We ran r2SCAN on Hf4MgN5 in I4/m, No. 87 and found that its theoretical density is 11.86 g/cm3, its formation energy ΔE_cp relative to the most competing phases is 17 meV per atom, its cohesion energy is 6.99 eV/atom and its DOS at the Fermi level is 0.19 per eV per atom.
When GeTe in Cmcm is calculated with Boltzmann equation in r²SCAN+D4, the relative coherence contribution to the lattice thermal conductivity at 300 K (BTE, r2SCAN) is 0.98 % and the mean relative phonon linewidth at 300 K (BTE, r2SCAN) is 1.60 %.
We ran r²SCAN+U on Mn5O8 in C2/m, No. 12 (gap: HSE06, wavelength: 193, thickness: 500) and found that its calculated Kane energy E_P of the lowest direct interband transition is 0.22 eV.
When HgCuAgSiS4 in Pc, No. 7 (temperature: 300) is calculated with r²SCAN+rVV10, the lattice thermal conductivity along [001] at 300 K obtained by solving the BTE with r2SCAN force constants is 0.62 W m⁻¹ K⁻¹.
When Na2SiO3 in Cmc21 is calculated with r²SCAN+rVV10, the average volume per atom is 12.5 Å^3/atom. When Na2SiO3 (Cmc21) is measured, the volume is 12.58 Å³/atom (diffraction).
When the (112) surface of BaIrIn2 in Cmcm is calculated with r²SCAN+rVV10, the electron work function is 3.31 eV.
We ran r²SCAN+D4 on IrPt in R-3m and found that its shear modulus is 126 GPa and its Young's modulus is 336 GPa.
We ran PBEsol on Zn2Er in Imma, No. 74 and found that its average volume per atom is 18.6 Å^3/atom.
When Sb2SiTe4 in R-3m, No. 166 is calculated with vdW-DF-cx, the theoretical density is 6.27 g/cm3, the formation energy ΔE_cp relative to the most competing phases is 62 meV per atom and the DOS at the Fermi level is 0.00 per eV per atom.
We ran r²SCAN+U+rVV10 on V3Si2O8 in Cmce (remark: without scattering by spins) and found that its directionally averaged isotopically pure lattice thermal conductivity κ_lat at 300 K from the Boltzmann transport equation with r²SCAN+U is 13.34 W m⁻¹ K⁻¹.
When ordered Hg0.25Cd0.75Te in P-43m, No. 215 is calculated with derived from AMSET without the carriers' screening of phonons (r²SCAN's bands fitted to HSE06's, with spin-orbit coupling), and from the phonons' Boltzmann equation (r²SCAN+rVV10), the dimensionless figure of merit at 600 K, optimized over hole concentration, with the phonon thermal conductivity scaled from 300 K is 0.72.
When Mn6ZrGe6 in P6/mmm, No. 191 is calculated with r2SCAN, the bulk modulus is 145 GPa.